{"compound": "TiSn3O8 (titanium tin oxide)", "space_group": "I-42m", "method": "GGA-PBE", "lowest optical phonon frequency at Γ (imaginary shown as negative) [cm⁻¹]": -99.16, "average ε_∞": 5.798, "polarization-averaged long-wavelength refractive index": 2.408}
{"compound": "YScSi2O7", "space_group": "C2", "system": "+2.4% biaxial strain in the (001) plane", "method": "GGA-PBEsol", "lowest optical phonon frequency at Γ (imaginary shown as negative) [cm⁻¹]": 116.3, "average ε_∞": 3.474, "polarization-averaged long-wavelength refractive index": 1.864}
{"compound": "ordered In0.5Al0.5Sb", "space_group": "R3m", "system": "[0001] axis strained uniaxially by -2%", "method": "GW (G0W0@PBE)", "calculated E_g [eV]": 0.85}
{"compound": "B5N2P3", "space_group": "Imm2", "system": "+2% biaxial strain in the (010) plane", "method": "GFN1-xTB (tight binding)", "mean atomic volume [Å³ per atom]": 9.6}
{"compound": "Mn-Fe-Pt compound MnFePt6", "space_group": "Fm-3m", "method": "PET-OMat-S (machine-learned potential)", "mean atomic volume [Å³ per atom]": 15.0}
{"compound": "rutile MnO2", "system": "under 5 GPa", "method": "PET-OMat-S (machine-learned potential)", "mean atomic volume [Å³ per atom]": 9.5, "observed": "MnO2 (P42/mnm) at ambient pressure: volume 9.25 Å³/atom (diffraction)"}
{"compound": "In4Ga2P3As3", "space_group": "Cm", "system": "-0.5% biaxial strain in the (001) plane", "method": "GGA-PBEsol", "a-axis length [Å]": 17.95, "b lattice parameter [Å]": 4.106, "c lattice constant [Å]": 8.251, "ρ_calc [g cm⁻³]": 5.138, "mean nearest-neighbour (NN) spacing [Å]": 2.488, "shortest In–neighbor distance in the first coordination shell [Å]": 2.525}
{"compound": "marcasite-type OsSb2", "system": "uniaxial [100] strain of +2%, laterally clamped", "method": "r²SCAN", "electron band mass [m_0]": 0.64}
{"compound": "CaF2-type CoSi2", "system": "-0.75% (001) biaxial strain", "method": "GFN1-xTB (tight binding)", "strain energy E_s [meV per atom]": 0.660, "direction-averaged in-plane stress σ_ip (positive for tension) [GPa]": -1.096}
{"compound": "HgZrN2 (mercury zirconium nitride)", "space_group": "R-3m", "method": "MACE-MPA-0 (machine-learned potential)", "remark": "without LO-TO splitting", "ω_max(Γ) [cm⁻¹]": 527}
{"compound": "Ti-Mo-Rh-Co compound TiMoRh3Co3", "space_group": "P4mm", "system": "+0.8% (001) biaxial strain", "method": "DFT-LDA", "density of states within about 0.2 eV of the Fermi energy [states/eV per atom]": 0.855}
{"compound": "NaCrO2 (sodium chromium oxide)", "space_group": "C2/m", "method": "GGA-PBEsol", "total magnetic moment per atom [μB/atom]": 0.00}